DFT results

Task: estimate the GGA-PBEsol result for orthorhombic CaPbNb₂O₆ (Amm2, orthorhombic).
Answer: V/N 12.7 A^3/atom

Task: estimate the GGA-PBE result for cubic perovskite CsCdF₃ (Pm3̄m, cubic) (-0.8% biaxial strain in the (001) plane).
Answer: V/N 18.8 A^3/atom

Q: What does r²SCAN give for monoclinic ordered Ge₀.₇₅Si₀.₂₅O₂ (C2, monoclinic) (+1% biaxial strain in the (001) plane)?
A: The V/N is 14.8 A^3/atom.

Q: What does rev-vdW-DF2 give for rhombohedral SnPbSeTe (R3m, rhombohedral) (-1.2% uniaxial strain along [0001])?
A: The V/N is 30.7 A^3/atom.

Q: What does LDA give for rhombohedral ordered MgS₀.₆Se₀.₄ (R3m, rhombohedral)?
A: The V/N is 23.8 A^3/atom.

Task: estimate the GGA-PBE result for orthorhombic NdMn₂Cu₃Pb (Pnma, orthorhombic).
Answer: V/N 17.6 A^3/atom

Task: estimate the GGA-PBEsol result for monoclinic CrMnPGe (Cm, monoclinic) (remark: doubtful).
Answer: V/N 12.4 A^3/atom

Q: What does PET-OMAD-S (machine-learned potential) give for monoclinic In₂Ga₅As₂Sb₅ (Cm, monoclinic)?
A: The V/N is 28.3 A^3/atom.

Experiment gives unstrained ZnCO3 (R-3c) a volume of 9.39 Å³/atom (diffraction).
Task: estimate the GGA-PBEsol result for smithsonite (ZnCO3) (R-3c) (+1.5% biaxial strain in the (0001) plane).
Answer: V/N 9.5 A^3/atom

Task: estimate the GGA-PBE result for tetragonal Li₂Be₂CTe (P4mm, tetragonal) (at 5 GPa).
Answer: V/N 12.1 A^3/atom

Experiment gives FeF2 (P42/mnm) a volume of 12.16 Å³/atom (diffraction).
Task: estimate the r²SCAN result for rutile-type FeF₂.
Answer: V/N 12.0 A^3/atom

Task: estimate the r2SCAN+D3(BJ) result for hexagonal WTaSe₂Te₂ (P6̄m2, hexagonal).
Answer: V/N 23.7 A^3/atom

As measured, unstrained Mn5Si3 (P63/mcm) has a volume of 12.38 Å³/atom (diffraction).
Q: What does GGA-PBE give for Mn5Si3 (P63/mcm) (+3% biaxial strain in the (0001) plane)?
A: The V/N is 11.8 A^3/atom.

Q: What does r²SCAN give for Sr2ZrNbO6 (P4/mmm) (at 8 GPa)?
A: The V/N is 13.2 A^3/atom.

Task: estimate the GGA-PBEsol result for cubic Rb₂AgMnF₆ (Fm3̄m, cubic) (+0.8% uniaxial strain along [111]).
Answer: V/N 15.8 A^3/atom

Q: What does GGA-PBEsol give for orthorhombic Ba₂InSbS₅ (Cmc2₁, orthorhombic)?
A: The V/N is 26.2 A^3/atom.